Computed values

MgSiN2 (P3m1), +0.5% biaxial strain in the (0001) plane / HSE / calculated smallest direct gap 2.676 eV; vs measured: MgSiN2 (Pna21): smallest direct gap 6.35 eV (film, optical transmittance)
ordered CuIn0.5Ga0.5O2 (P-3m1, No. 164) / RPBE / calculated smallest direct gap 0.709 eV
molybdenum ditelluride (MoTe2), 2D form / rVV10 / calculated smallest direct gap 1.023 eV
ordered Mg0.5Zn0.5O (P3m1, No. 156) / LDA / calculated smallest direct gap 1.940 eV; vs measured: Mg0.5Zn0.5O (alloy, P63mc): band gap 4.5 eV (film)
alpha-calcium fluoride, -1.5% axial strain in the [110] direction / GGA-PBE / calculated smallest direct gap 7.361 eV; vs measured: unstrained CaF2 (Fm-3m): smallest direct gap 12.1 eV (far-UV reflectance)
TiSSe (P3m1), on the lattice of HfSSe / PBE+D3(BJ) (remark: doubtful: the gap is so narrow that the bands may be crossed or inverted) / calculated smallest direct gap 0.248 eV
K3Cl2I (P-6m2), on the lattice of Tl3Cl2I / LDA / calculated smallest direct gap 2.960 eV
molybdomenite (lead selenite), +1% axial strain along [100] at fixed cross-section / rev-vdW-DF2 / calculated smallest direct gap 2.879 eV; vs measured: unstrained PbSeO3 (P21/m): band gap 3.17 eV
willemite-II silicon nitride, -1.2% biaxial strain parallel to (111) / PBE0@PBE / calculated smallest direct gap 6.416 eV; vs measured: unstrained Si3N4 (Fd-3m): band gap 4.85 eV (powder, soft X-ray emission and absorption)
Sc2BiAlO6 (R3) / r²SCANh / calculated smallest direct gap 3.887 eV
ordered K0.5Na0.5Pt2Se1.5S1.5 (Cm, No. 8), +1.6% (001) biaxial strain, out-of-plane dimension fixed / GGA-PBE / calculated smallest direct gap 0.963 eV
ordered In0.5Sc0.5N (P3m1, No. 156), lattice parameters set to YScN2 values / B3LYP / calculated smallest direct gap 2.690 eV
diamond (carbon) / GW (G0W0@PBE) / calculated smallest direct gap 7.364 eV; vs measured: smallest direct gap 7.3 eV (diamond, Γ25'v to Γ15c)
Sb2SiWO8 (Pm, No. 6) / PBE0@PBE / calculated smallest direct gap 4.436 eV
AgLiBrI (R3m, No. 160) / GGA-PBE / calculated smallest direct gap 2.018 eV
Sn2LaKO6 (P4/mmm, No. 123), +2.4% (001) biaxial strain, out-of-plane dimension fixed / r²SCAN / calculated smallest direct gap 2.268 eV
MgBeS4 (P21/c) / HSE06@PBE / calculated smallest direct gap 3.162 eV
Ag3LiCl4 (C2/m, No. 12) / HSE06@PBE / calculated smallest direct gap 2.950 eV
LuYLa2O6 (P3m1, No. 156), -2% biaxial strain parallel to (0001) / B3LYP / calculated smallest direct gap 5.559 eV
SnHfSi2O8 (I-4m2, No. 119) / PBE0@PBE / calculated smallest direct gap 5.145 eV
Mg3GeO4 (Cm, No. 8) / HSE06@PBE / calculated smallest direct gap 3.725 eV
baddeleyite-type TiO2 (P21/c) / LDA / calculated smallest direct gap 2.242 eV; vs measured: TiO2 (anatase, I41/amd): smallest direct gap 3.5 eV
TiAl2BaO6 (P4/mmm, No. 123) / PBEsol0 / calculated smallest direct gap 2.445 eV
ordered SnS1.5Se0.5, 2D form / WC / calculated smallest direct gap 0.348 eV
AlB5N6 (P-6m2, No. 187) / PBE+D3(BJ) / calculated smallest direct gap 2.661 eV
bayerite H3AlO3, -3% biaxial strain parallel to (100) / PBEsol+D3(BJ) / calculated smallest direct gap 5.731 eV
NbTaYLaO8 (P2, No. 3), +1.5% (001) biaxial strain, out-of-plane dimension fixed / HSE06@PBE / calculated smallest direct gap 5.692 eV
MgSnGe2N4 (Cm) / LDA / calculated smallest direct gap 1.391 eV
ordered Sc0.75In0.25N (C2/m, No. 12), +2.25% biaxial strain parallel to (001) / GGA-PBEsol / calculated smallest direct gap 1.355 eV
potassium hexabromostannate (K2SnBr6) (Fm-3m, No. 225), at 2 GPa / WC / calculated smallest direct gap 0.643 eV
Sc2ZnS2Se2 (Cmm2, No. 35), lattice parameters set to ZnAl2S2Se2 values / HSEsol / calculated smallest direct gap 2.706 eV
ordered Ga0.5Al0.5N (Pmn21, No. 31) / HSE06@PBE / calculated smallest direct gap 4.282 eV